Calculated properties

We ran r2SCAN-L on GaAs in P6₃/mmc, no. 194 and found that its average volume per atom is 19.3 Å³/atom. As measured, GaAs (F-43m) has a volume of 22.59 Å³/atom (diffraction). We ran r2SCAN+SOC on C₄H₇BrAtNS₂ in Cc, no. 9 (remark: doubtful: it includes the strain energy of another functional's geometry) and found that its E_f is -0.16 eV atom⁻¹. We ran SevenNet-0 (machine-learned potential) on W₂B₃ in Imm2, no. 44 and found that its Hill-averaged shear modulus G_H is 74.53 GPa, its Hill-averaged Young's modulus is 205.1 GPa, its polycrystalline Poisson's ratio ν (Hill average) is 0.376, its longitudinal sound velocity v_l (polycrystalline) is 5.297 km s⁻¹, its polycrystalline transverse sound velocity is 2.363 km s⁻¹ and its elastic-constant Debye temperature T_D is 369.0 K. We ran DFT-LDA on C₁₄H₁₀Br₄FeS₉ in P-1, no. 2 and found that its highest spin moment of any atom is 3.538 μ_B.